α-CrF4 (P42/mnm): calculated and measured properties

Formation energy
- calculated, r2SCAN+rVV10: -2.724 eV/atom
- calculated, r2SCAN+U: -2.599 eV/atom
- calculated, r2SCAN+U+rVV10: -2.594 eV/atom
- calculated, r2SCAN meta-GGA: -2.697 eV/atom
- experiment: -1203 kJ/mol, or -2.493 eV per atom (formation enthalpy, give or take 0.027, at 298 K, from gas-phase and heterogeneous equilibria)